Calculated properties

Within DFT (r2SCAN), HfCoZn in P-62m is found to have a total spin moment (SOC included) of 0.17 μB per formula unit.
Within r2SCAN+rVV10, K7O2I2Br in I4/mmm is found to have a minimum potassium–oxygen bond distance d_min of 2.55 angstrom, a minimum potassium–iodine bond distance d_min of 3.55 angstrom and a minimum potassium–bromine bond distance d_min of 3.61 angstrom.
Within r2SCAN+rVV10, the lanthanum silver selenide LaAgSe2 in R-3m, no. 166 is found to have a number of electrons in occupied 4d states per Ag atom of 9.9, a centroid of the occupied Ag 4d PDOS (E_VBM = 0) of -3.10 eV, a number of electrons in occupied 5d states per La atom of 1.8, a number of electrons in occupied 4f states per La atom of 0.2, a centroid of the occupied La 4f PDOS (E_VBM = 0) of -1.15 eV and a number of electrons in occupied 4p states per Se atom of 4.7.
lonsdaleite silicon was studied in hybrid DFT (HSE06), where its theoretical energy band gap equals 1.0 eV. In the lab, Si (P63/mmc) shows a band gap of 1.2 eV (4-layer polytype, optical transmission).
PuOsB4 in Cmmm was studied in DFT (r2SCAN), where its net magnetization equals 0.0 μ_B/atom.
Within DFT (r2SCAN), the lanthanum palladium tin silicide La2Pd4SnSi3 in P-4m2, no. 115 is found to have a B_0 of 121 GPa.
Y4MgRuCu2 in R-3m was studied in DFT (r2SCAN), where its V_zz at the Mg nucleus equals -0.91 ×10²¹ V/m², its EFG asymmetry parameter η at the Mg site equals 0.00, its Mg quadrupolar coupling magnitude equals 4.39 MHz, its max. NQR freq. (Mg) equals 1.32 MHz, its V_zz at the Ru nucleus equals 4.63 ×10²¹ V/m² and its EFG asymmetry parameter η at the Ru site equals 0.00.
Within DFT (r2SCAN), the Sc-In-Ga compound Sc2InGa2 in P4/mbm, no. 127 is found to have an average imaginary part of the interband relative permittivity (800–2500 nm) of 31.
Within DFT (r2SCAN), Y2Se2S in Cmcm, no. 63 is found to have a valence-band separation E_v1 − E_v2 of 0.41 eV.
Within DFT (r2SCAN), the lanthanum scandium chromium selenide La2ScCrSe6 in P2_1/c, no. 14 is found to have a C11 of 85.8 GPa, a C12 of 56.7 GPa, a C13 of 41.8 GPa, a C22 of 123 GPa, a C23 of 47.6 GPa and a C33 of 125 GPa.
the Nb-Co-Ir compound NbCo2Ir in Cmcm, no. 63 was studied in DFT (r2SCAN), where its B_0 equals 219 GPa.
Within r2SCAN+rVV10, C2H4CdN8O2 in P-1 is found to have a distance to the convex hull of 214 meV per atom, a cohesion energy of 4.36 eV atom⁻¹ and a theoretical density of 2.78 g cm⁻³.